Q: What does MACE-MPA-0 (machine-learned potential) give for indium incorporated on the germanium sublattice (In_{Ge}) in Sr2Cu3Ga4Ge (strontium copper gallium germanide) (space group P-4m2, no. 115) (on 1 of 4 sublattice sites)?
A: The substitution energy is 0.21 eV.

Task: estimate the PBEsol result for MgAgP (magnesium silver phosphide) (space group F-43m, no. 216).
Answer: shear modulus (Hill average) 34.78 GPa, Young's modulus (Hill average) 90.92 GPa, elastic constant C11 118.4 GPa, elastic constant C12 58.60 GPa, elastic constant C44 38.47 GPa and Poisson's ratio (Hill average) 0.307

Task: estimate the HSE06 result for a (11-20)-oriented surface of HfTiN (hafnium titanium nitride) (space group P3m1, no. 156) (15.5 Å thick) (remark: doubtful: it includes the strain energy of another functional's geometry).
Answer: surface energy 2.32 J/m2

Q: What does HSE06 give for calcium tungsten oxide (CaWO4) (space group I41/amd, no. 141)?
A: The calculated widest gap near the Fermi level is 6.119 eV and the calculated gap between filled and empty levels is 6.119 eV.

Q: What does HSEsol give for τ4-FeAl3Si2 (space group Pbcn, no. 60)?
A: The density of states within about 0.4 eV of the Fermi level is 0.206 states/eV per atom.

Q: What does LDA give for a neutral magnesium self-interstitial (Mg_{i}) in Mg3TiTa3N8 (magnesium titanium tantalum nitride) (space group R-3m, no. 166) (30 atoms/cell)?
A: The density of states within about 0.4 eV of the Fermi level is 0.253 states/eV per atom.

Task: estimate the HSE06 result for the (100) surface of CoPd2 (space group C2/m) (19.4 Å film).
Answer: calculated band gap 0.00 eV

Task: estimate the LDA result for a (0 1 0)-oriented surface of intermetallic Ta5Ru (space group Cmmm, no. 65) (20.5 Å thick).
Answer: density of states within about 0.2 eV of the Fermi level 0.884 states/eV per atom

Task: estimate the TASK result for In4GaAl3N8 (indium gallium aluminum nitride) (space group Pm, no. 6).
Answer: calculated widest gap near the Fermi level 1.925 eV and calculated gap between filled and empty levels 1.925 eV

Task: estimate the r2SCAN+SOC result for intermetallic La3NiSn (space group P63/mmc, no. 194).
Answer: density of states within about 0.4 eV of the Fermi level 1.011 states/eV per atom

Task: estimate the PBEsol result for hafnium incorporated on the scandium sublattice (Hf_{Sc}) in Heusler ScCu2Ga (space group Fm-3m, no. 225) (on 1 of 8 sublattice sites).
Answer: substitution energy 0.30 eV

Task: estimate the HISS result for a (0 1 0)-oriented surface of intermetallic Mg4La2PtPd (space group Amm2, no. 38) (6.4 Å thick) (remark: doubtful: it includes the strain energy of another functional's geometry).
Answer: surface energy 1.00 J/m2

Task: estimate the r2SCAN result for the (001) surface of BaAg2GeS4 (space group I222) (8.0 Å film).
Answer: surface energy 0.35 J/m2

Experimentally, VPd3 (I4/mmm) has a volume of 14.34 Å³/atom (diffraction).
Q: What does MEAM (force field) give for TiAl3-type VPd3 (remark: not the ground state)?
A: The volume is 14.5 Å³/atom.

Q: What does PBEsol give for a (10-10)-oriented surface of Y3CuAl3Si2 (yttrium copper aluminum silicide) (space group P-62m, no. 189) (17.8 Å thick)?
A: The density of states within about 0.2 eV of the Fermi level is 0.446 states/eV per atom.

Task: estimate the PET-OMAD-S (machine-learned potential) result for a (0 1 0)-oriented surface of intermetallic TaPd6Cu5 (space group Cmmm, no. 65) (17.6 Å thick).
Answer: surface energy 1.67 J/m2

Task: estimate the SCAN0 result for LiAgIn4Se6I2 (space group P1, no. 1).
Answer: calculated band gap 2.62 eV

Task: estimate the r2SCAN result for a (0 0 1)-oriented surface of intermetallic SrMg2Rh (space group Cmcm, no. 63) (8.0 Å thick).
Answer: mean distance to the nearest neighbour 2.773 Å, distance between the film's outermost nuclei 6.870 Å and shortest distance between two atoms 2.661 Å

Task: estimate the r2SCAN result for a neutral boron self-interstitial (B_{i}) in uranium borocarbide (UBC) (space group Cmcm, no. 63) (24 atoms/cell).
Answer: density of states within about 0.4 eV of the Fermi level 1.087 states/eV per atom

Q: What does LDA give for Ag2HgSnS4 (silver mercury tin sulfide) (space group Pmn21, no. 31)?
A: The calculated gap between filled and empty levels is 0.144 eV.

Task: estimate the PBEsol result for a neutral manganese vacancy (V_{Mn}) (next to 2 Co, 4 Ni and 6 Pd) in intermetallic Mn2CoPd2Ni3 (space group Pmm2, no. 25) (32-site supercell, all Δμ = 0 relative to the elemental phases).
Answer: formation energy 1.87 eV

Q: What does PBEsol+DMFT give for a (0 0 1)-oriented surface of intermetallic MnGa12 (space group Im-3, no. 204) (3.7 Å thick)?
A: The calculated band gap is 0.00 eV.

Task: estimate the HISS result for neutral hafnium on the chromium site (Hf_{Cr}) in ordered Hf0.5Ti0.5Cr2 (space group F-43m, no. 216) (24 atoms/cell).
Answer: density of states within about 0.4 eV of the Fermi level 0.500 states/eV per atom

As measured, undoped Sr2SnO4 (Cmce) has an optical gap of 4.6 eV (roughly, at an unstated temperature, by optical absorption).
Q: What does r2SCAN+rVV10 give for selenium incorporated on the oxygen sublattice (Se_{O}) (site 2 of 3) in strontium orthostannate (Sr2SnO4) (space group P42/ncm, no. 138) (on 1 of 16 sublattice sites)?
A: The calculated widest gap near the Fermi level is 2.305 eV and the calculated gap between filled and empty levels is 2.305 eV.